How well do first-principles methods describe Dy2Te4O11 (C2/c)?

Volume
- calculated, r2SCAN: 14.49 Å³/atom
- calculated, HSE06: 14.66 Å³/atom
- experiment: 14.40 Å³/atom (diffraction)